First-principles data

- Au [Fm-3m]: PBE volume 18.2 Å³/atom; vs observed: volume 16.96 Å³/atom (diffraction)
- beta-NiMn: PBEsol volume 11.8 Å³/atom; vs observed: volume 13.23 Å³/atom (diffraction)
- ScGe2InTe5 [P3m1], (0001) biaxial strain, ε = +1%: LDA (remark: doubtful: it includes the strain energy of another functional's geometry) energy relative to the unstrained cell 11.75 meV/atom
- NaLiCo2O3 [P2_12_12_1]: PBE+U formation energy -1.51 eV/atom
- LaOs4Sb12 [Im-3], pressurized to 8 GPa: PET-OMAD-S (machine-learned potential) volume 22.1 Å³/atom
- hafnium diselenide [Fm-3m]: SevenNet-l3i5 (machine-learned potential) volume 23.8 Å³/atom
- NaCl-type scandium bismuthide: RPBE volume 28.4 Å³/atom
- YGaN2 [R-3m]: WC hole mass (harmonic mean over directions) 0.671 m_e
- ordered Ga0.2Al0.8P [I-4m2], (001) biaxial strain, ε = -0.5%: GFN1-xTB (tight binding) volume 21.5 Å³/atom
- ordered Sn0.8Ge0.2S0.6Te0.4 [Cm], under uniaxial strain of +4.5% in the [010] direction, other dimensions fixed: PET-MAD-S 1.6 (machine-learned potential) (remark: doubtful: it relaxed to a cell whose proportions differ from the given one's by over 8%) energy relative to the unstrained cell 11.49 meV/atom, uniaxial stress, positive in tension 2.858 GPa
- α-quartz SiO2 [P3221], -2% biaxial strain in the (0001) plane: PBE energy relative to the unstrained cell 2.925 meV/atom, mean in-plane stress, positive in tension -1.874 GPa
- CuPbAlAs2 [Pmmm]: LDA lattice constant a 3.548 Å, lattice constant b 4.965 Å, lattice constant c 7.009 Å, density 6.018 g/cm³, mean distance to the nearest neighbour 2.589 Å